{"formula": "GeSi₃", "sg": "P3m1, trigonal", "case": "neutral Ge-on-Si antisite (Ge_Si) (next to 1 Ge and 3 Si), (0001) biaxial strain ε = -1.5%, 36-atom cell, Si-rich limit", "xc": "AM05", "remark": "doubtful: it includes the strain energy of another functional's geometry", "defect formation enthalpy ΔHf [eV]": -0.09}
{"formula": "cesium potassium platinum carbide CsKPtC₂", "sg": "P3m1, trigonal", "xc": "r²SCAN", "remark": "doubtful: it includes the strain energy of another functional's geometry", "formation energy referenced to the P3̄m1 phases of Cs₂PtC₂ and K₂PtC₂ [meV per atom]": 25.50}
{"formula": "lanthanum rhodium silicide LaRhSi₃", "sg": "I4mm, tetragonal", "case": "(100)-oriented surface, d_slab = 8.6 Å", "xc": "GGA-PBEsol", "vacuum work function [eV]": 4.03}
{"formula": "tungsten molybdenum selenide WMoSe₄", "sg": "P6̄m2, hexagonal", "case": "substitutional Bi impurity at the Mo site (Bi_Mo), 1 in every 4 substituted", "xc": "PET-OMat-S+D3(BJ) (machine-learned potential)", "substitution energy [eV]": 4.73}
{"formula": "tungsten molybdenum sulfide WMo₃S₈", "sg": "Pm, monoclinic", "xc": "SevenNet-l3i5+D3(BJ) (machine-learned potential)", "remark": "without LO-TO splitting", "highest phonon wavenumber at q = 0 (without LO–TO splitting) [cm⁻¹]": 458}
{"formula": "FeNi2", "sg": "Pmmm", "case": "(110) surface, 6.0 Å film", "xc": "EAM (force field)", "surface energy γ [J m-2]": 1.67}
{"formula": "intermetallic TaWMo", "sg": "I4mm, tetragonal", "xc": "GGA-PBE", "electronic density of states near the Fermi level (within about 0.2 eV) [states/eV per atom]": 0.377, "mean Fermi velocity ⟨vF⟩ [10⁵ m/s]": 8.226}
{"formula": "antimony selenide (Sb₂Se₃)", "sg": "Pnma, orthorhombic", "xc": "r2SCAN+D4", "volume per atom [Å³/atom]": 28.1, "measured": "volume 26.92 Å³/atom (diffraction)"}
{"formula": "Al₂SeS", "sg": "P3m1, trigonal", "case": "free-standing 2D crystal, 2-layer", "xc": "r2SCAN+D3(BJ)", "E_vac − E_CBM [eV]": 4.02}
{"formula": "CaCl2-type silica", "sg": "Pnnm, orthorhombic", "case": "neutral O self-interstitial (Oᵢ), (100) biaxial strain ε = +0.8%, 24-atom cell, O-rich limit", "xc": "GGA-PBE", "remark": "doubtful: it includes the strain energy of another functional's geometry", "defect formation enthalpy ΔHf [eV]": 5.69}
{"formula": "platinum nickel sulfide PtNiS₂", "sg": "R3m, rhombohedral", "xc": "rev-vdW-DF2", "heat of formation [eV/atom]": -0.32}
{"formula": "GeSiO4", "sg": "P2/c", "case": "neutral Ge vacancy, 24-atom cell", "xc": "PBEsol+D3", "total spin moment ms of the cell [μ_B]": 4, "largest atomic spin magnetic moment [μ_B]": 0.359}
{"formula": "WAl12", "sg": "Im-3", "case": "(001) surface, 11.4 Å film", "xc": "GGA-PBE", "average nearest-neighbor distance ⟨dNN⟩ [Å]": 2.705, "vertical distance between the film's topmost and bottommost nuclei [Å]": 10.07, "minimum interatomic distance [Å]": 2.626}
{"formula": "Ti₄Si₃Ge", "sg": "Fmmm, orthorhombic", "case": "substitutional Al impurity at the Si site (Al_Si) (next to 4 Si and 8 Ti), 16.7% Al doping", "xc": "optB88-vdW", "electronic density of states near the Fermi level (within about 0.4 eV) [states/eV per atom]": 0.614}
{"formula": "cotunnite (lead chloride)", "sg": "Pnma, orthorhombic", "case": "(100)-oriented surface, d_slab = 7.5 Å", "xc": "GGA-PBEsol", "surface energy γ [J m-2]": 0.44}
{"formula": "Zr₂Hf₂CN₃", "sg": "C2/m, monoclinic", "xc": "r²SCAN", "electronic density of states near the Fermi level (within about 0.4 eV) [states/eV per atom]": 0.272}